When the TaMg<sub>2</sub>N<sub>3</sub> (010) surface (C2/m, monoclinic) (4.6 Å thick) is calculated with HSE, the calculated band gap is 0.3 eV. We ran HSE on VHf<sub>2</sub>C<sub>3</sub> (I4/mmm, tetragonal) and found that its calculated band gap is 0.0 eV. When Ga<sub>2</sub>SeTe<sub>2</sub> (Cc, monoclinic) is calculated with HSE, the calculated band gap is 2.0 eV. Measurements on Ga2SeTe2 (defect zincblende, vacancies without long-range order, F-43m) find a band gap of 1.27 eV (optical transmission and reflectance). We ran TM on Ni2Al (Pnma) and found that its calculated band gap is 0.0 eV. We ran HSE on a (110) film of Ta3Nb4Rh (about 9 Å thick) and found that its calculated band gap is 0.0 eV. We ran SCAN on Ga<sub>2</sub>Ir<sub>4</sub>Sr<sub>4</sub>SiGe (I4mm, tetragonal) and found that its calculated band gap is 0.0 eV. When HgIr<sub>3</sub>La<sub>2</sub> (R-3m, rhombohedral) is calculated with HSE, the calculated band gap is 0.0 eV. When PbZn2CdSSe3 (Pmm2) is calculated with DD-r²SCANH, the calculated band gap is 1.8 eV.